Computed values

With r2SCAN, we obtain for Ta3Nb4N8 in P-6m2 a mean atomic volume of 11 Å³ per atom.

With r²SCAN+U, we obtain for Co7RhAs16O48 in C2/m a mean atomic volume of 10 Å³ per atom.

Calculations on CaMgC3 in P21/m with r²SCAN+rVV10 yield a mean atomic volume of 13 Å³ per atom.

Calculations on CaUZr22O24N16 in Pm with r²SCANh yield a mean atomic volume of 14 Å³ per atom.

With PBEsol, we obtain for ZrSn3O8 in P21212 a mean atomic volume of 12 Å³ per atom.

With r2SCAN, we obtain for PdCuAl2 in Fm-3m a mean atomic volume of 14 Å³ per atom.

Calculations on RbNa3Lu4Hf2O12 in C2/m with r2SCAN yield a mean atomic volume of 16 Å³ per atom.

Calculations on CaLu2O4 in Fd-3m with r²SCANh yield a mean atomic volume of 15 Å³ per atom. In experiments on CaLu2O4 (Pnma), the volume is 13.29 Å³/atom (diffraction).